Simulation summary

We ran PBEsol+U on Nb3Ca2O8 (C2/m, monoclinic) (remark: without LO-TO splitting) and found that its highest zone-center phonon is 700 cm⁻¹.

We ran r2SCAN on Ba3RhC3N3 (P63/m, hexagonal) (remark: without LO-TO splitting) and found that its highest zone-center phonon is 1781 cm⁻¹. Measurements on it find a highest zone-centre phonon of 1728 cm⁻¹ (powder, Raman spectroscopy).

We ran r2SCAN+rVV10 on Pb5BaS6 (C2/m, monoclinic) (remark: without LO-TO splitting) and found that its highest zone-center phonon is 244 cm⁻¹.

We ran r2SCAN+U+rVV10 on Fe2Cs3Br9 (P63/mmc, hexagonal) (remark: without LO-TO splitting) and found that its highest zone-center phonon is 244 cm⁻¹.

When CH4CsN3 (Pnma, orthorhombic) is calculated with r2SCAN+rVV10 (remark: without LO-TO splitting), the highest zone-center phonon is 3444 cm⁻¹.

When BaHfP2O8 (P-3m1, trigonal) is calculated with r2SCAN (remark: has imaginary modes; without LO-TO splitting), the highest zone-center phonon is 1211 cm⁻¹.

We ran r2SCAN+rVV10 on ordered SrSe0.75S0.25 (R-3m, rhombohedral) (remark: without LO-TO splitting) and found that its highest zone-center phonon is 245 cm⁻¹.

We ran r2SCAN on Cr3Al2CuSe8 (R3m, rhombohedral) (remark: without LO-TO splitting) and found that its highest zone-center phonon is 349 cm⁻¹.

We ran r2SCAN+rVV10 on Sn2SiF8 (C2/m, monoclinic) (remark: has imaginary modes; without LO-TO splitting) and found that its highest zone-center phonon is 712 cm⁻¹.

When Pd3NdS4 (Pm-3n, cubic) is calculated with r2SCAN (remark: without LO-TO splitting), the highest zone-center phonon is 353 cm⁻¹.

When HfMn2Se6 (C2/m, monoclinic) is calculated with r2SCAN+rVV10 (remark: without LO-TO splitting), the highest zone-center phonon is 287 cm⁻¹.

When ordered SrTe0.8Se0.2 (I4/mmm, tetragonal) is calculated with r2SCAN+rVV10 (remark: without LO-TO splitting), the highest zone-center phonon is 167 cm⁻¹.

We ran r2SCAN on Hf2Te (C2/m, monoclinic) (remark: without LO-TO splitting) and found that its highest zone-center phonon is 181 cm⁻¹.

When orthorhombic FeMnP is calculated with r2SCAN (remark: without LO-TO splitting), the highest zone-center phonon is 435 cm⁻¹.

When La2ScSbO7 (Imma) is calculated with r2SCAN (remark: without LO-TO splitting), the highest zone-center phonon is 732 cm⁻¹.

When InAlSeS2 (Cmc21) is calculated with r2SCAN+rVV10 (remark: without LO-TO splitting), the highest zone-center phonon is 481 cm⁻¹.